{"compound": "InGaS3", "space_group": "C2/m", "system": "(001) surface, 7.0 Å film", "observed": "bulk InGaS3 (P61): band gap 2.73 eV (imaging spectroscopic ellipsometry)", "method": "LDA", "remark": "doubtful: a label or description may not fit the structure that was computed", "calculated minimum vertical band gap [eV]": 1.212}
{"compound": "BN(110) surface", "space_group": "F-43m", "system": "thickness t = 7.7 Å", "observed": "bulk BN (zincblende, F-43m): band gap 6.4 eV (300 K)", "method": "HSE06@PBE", "calculated electronic band gap [eV]": 3.91}
{"compound": "antifluorite Li2S", "space_group": "Fm-3m", "observed": "formation enthalpy -446.6 kJ/mol (298 K)", "method": "r²SCAN", "E_f [eV/atom]": -1.54}
{"compound": "HfCoNiSi2(100) surface", "space_group": "I-4m2", "system": "thickness t = 5.5 Å", "method": "PBEsol", "work function Φ [eV]": 4.66}
{"compound": "Ta2NbC3", "space_group": "I4/mmm", "method": "LDA", "calculated electronic band gap [eV]": 0.00}
{"compound": "AgAu(101) surface", "space_group": "P4/mmm", "system": "thickness t = 11.7 Å", "method": "PBE", "near-Fermi-level density of states (DOS, window half-width ≈ 0.2 eV) [states/eV per atom]": 0.283}
{"compound": "vacancy-ordered double perovskite Rb2PtCl6", "observed": "formation enthalpy -1245.6 kJ/mol (298 K)", "method": "r²SCAN", "remark": "doubtful: it includes the strain energy of another functional's geometry", "E_f [eV/atom]": -1.48}
{"compound": "ZrTiSi4", "space_group": "Amm2", "method": "LDA", "near-Fermi-level density of states (DOS, window half-width ≈ 0.4 eV) [states/eV per atom]": 0.285}
{"compound": "m-HfO2", "observed": "formation enthalpy -1113 kJ/mol (monoclinic, 298 K)", "method": "PBEsol", "E_f [eV/atom]": -3.57}
{"compound": "epsilon-Cu3Sn", "space_group": "Pmmn", "system": "(100) surface, 4.3 Å film", "method": "PBEsol", "work function Φ [eV]": 4.62}
{"compound": "rock-salt YN(001) surface", "system": "thickness t = 7.4 Å", "method": "PBE", "average nearest-neighbor distance ⟨d_NN⟩ [Å]": 2.369, "geometric slab thickness excluding atomic radii [Å]": 4.766, "minimum interatomic distance [Å]": 2.355}
{"compound": "Al6P2As3Sb", "space_group": "Cm", "method": "PBEsol", "remark": "doubtful", "electron band mass [mₑ]": 0.18}
{"compound": "IrRuNi2Cu4Al8", "space_group": "Immm", "method": "PBE", "volume per atom [Å3/atom]": 13.1}
{"compound": "ScGeBiTe4", "space_group": "R3m", "system": "2D form, number of layers: 1", "method": "LDA", "E_f [eV/atom]": -0.47}
{"compound": "PdSeS", "space_group": "Pca21", "system": "(100) surface, 11.5 Å film", "method": "PBEsol", "average nearest-neighbor distance ⟨d_NN⟩ [Å]": 2.277, "geometric slab thickness excluding atomic radii [Å]": 10.36, "minimum interatomic distance [Å]": 2.225}
{"compound": "bcc Nb(111) surface", "system": "thickness t = 7.6 Å", "method": "PBE", "near-Fermi-level density of states (DOS, window half-width ≈ 0.2 eV) [states/eV per atom]": 1.086}
{"compound": "anatase TiO2", "space_group": "I41/amd", "system": "(110) surface, 4.0 Å film", "observed": "TiO2 (anatase, I41/amd): mean surface energy 0.74 J/m² (anhydrous surface)", "method": "PBEsol", "γ_surf [J/m²]": 1.59}
{"compound": "AuCuSn2", "space_group": "P-6m2", "system": "neutral missing gold atom, 32-atom simulation cell, with respect to the elemental phases", "method": "PET-OMat-S (machine-learned potential)", "energy of formation [eV]": 1.00}
{"compound": "baddeleyite (ZrO2)", "system": "hydrogen dopant on an oxygen site (3-fold site), 1 in every 16 substituted", "method": "SevenNet-l3i5 (machine-learned potential)", "substitution energy E_sub [eV]": 4.98}
{"compound": "NbO2", "space_group": "P63/mmc", "system": "2D form, 3 ML", "observed": "bulk NbO2 (I41/a): band gap 0.88 eV", "method": "LDA (VWN)", "calculated electronic band gap [eV]": 0.00}
{"compound": "In2SeS", "space_group": "R3m", "method": "PBE+D3(BJ)", "remark": "without LO-TO splitting", "ω_max(Γ) [cm-1]": 261}
{"compound": "MgZnO2(11-20) surface", "space_group": "P3m1", "system": "thickness t = 8.2 Å", "method": "PBE", "valence band maximum below the vacuum level [eV]": 5.75}
{"compound": "fcc Cu", "method": "vdW-DF-cx", "near-Fermi-level density of states (DOS, window half-width ≈ 0.4 eV) [states/eV per atom]": 0.317}
{"compound": "Bi", "system": "thin (11-20)-oriented layer, around 9 Å in thickness", "method": "PBEsol", "work function Φ [eV]": 4.14}